{"formula": "NbTaK₂O₆", "sg": "No. 99", "case": "under biaxial strain of +1% in the (001) plane", "xc": "vdW-DF-C09", "remark": "doubtful", "me* [m_e]": 0.39}
{"formula": "As₄Se₃S₃", "case": "2D sheet", "xc": "GLLB-SC", "me* [m_e]": 0.99}
{"formula": "HgCs₂Te₂", "sg": "No. 55", "xc": "DFT-PBE", "me* [m_e]": 0.36}
{"formula": "yttrium orthotantalate", "sg": "No. 4", "case": "under +2.25% shear between [001] and [010]", "xc": "DFT-PBEsol", "me* [m_e]": 1.39}
{"formula": "corundum-type dirhodium trioxide", "case": "under biaxial strain of +0.8% in the (0001) plane", "xc": "DFT-PBE", "me* [m_e]": 2.36}
{"formula": "GeSi₅N₈", "sg": "No. 82", "xc": "GFN1-xTB (tight binding)", "me* [m_e]": 0.93}
{"formula": "magnesium metagermanate", "sg": "No. 12", "xc": "r2SCAN+D3(BJ)", "me* [m_e]": 0.36}
{"formula": "ZrBaO₂I₂", "sg": "No. 99", "xc": "PBE+D3(BJ)", "me* [m_e]": 0.68}
{"formula": "GaInSc₂S₆", "sg": "No. 164", "xc": "AM05", "me* [m_e]": 0.14}
{"formula": "AlZnScO₄", "sg": "No. 160", "xc": "AM05", "me* [m_e]": 0.40}
{"formula": "α-trisilicon tetranitride", "xc": "DFT-PBEsol", "me* [m_e]": 0.69, "measured": "Si3N4 (amorphous): electron mass 0.5 m_e (film, approximate value)"}
{"formula": "α-PbO2-type germanium(IV) oxide", "sg": "No. 60", "xc": "PBE+D3", "me* [m_e]": 0.18}
{"formula": "tin(IV) oxide", "case": "2D sheet", "xc": "DFT-PBEsol", "me* [m_e]": 0.35}
{"formula": "zinc-blende ZnO", "case": "under biaxial strain of +3% in the (111) plane", "xc": "DFT (LDA)", "me* [m_e]": 0.11, "measured": "unstrained ZnO (hexagonal, P63mc): electron mass 0.27 m_e (300 K)"}
{"formula": "strontium titanium trioxide", "sg": "No. 160", "xc": "WC", "me* [m_e]": 0.80, "measured": "SrTiO3 (Pm-3m): electron mass 1.5 mₑ (a cyclotron mass, at a low temperature, by quantum oscillations, on electron-doped single crystals)"}
{"formula": "HfZr3O8", "sg": "Amm2", "xc": "DFT-r2SCAN", "me* [m_e]": 0.87}
{"formula": "Li₂NaF₃", "sg": "No. 10", "case": "+1% biaxial strain in (010), no Poisson relaxation", "xc": "DFT-PBEsol", "me* [m_e]": 0.72}
{"formula": "GeSiO₄", "sg": "No. 20", "xc": "WC", "me* [m_e]": 0.55}
{"formula": "TiGe₃O₈", "sg": "No. 12", "xc": "DFT-PBE", "me* [m_e]": 1.15}
{"formula": "InScYN₃", "sg": "No. 107", "xc": "DFT-PBEsol", "remark": "doubtful", "me* [m_e]": 0.28}
{"formula": "Ga₄InP₅", "sg": "No. 160", "xc": "DFT-PBE", "me* [m_e]": 0.08}
{"formula": "CuAg₂Br₃", "sg": "No. 164", "xc": "r2SCAN+D3(BJ)", "me* [m_e]": 0.21}
{"formula": "ZnMgF₄", "sg": "No. 141", "case": "at p = 5 GPa", "xc": "PBE+D3", "me* [m_e]": 0.45}
{"formula": "half-Heusler ScPdSb", "sg": "F-43m", "xc": "rev-vdW-DF2", "remark": "doubtful: the gap is so narrow that the bands may be inverted", "me* [m_e]": 0.83}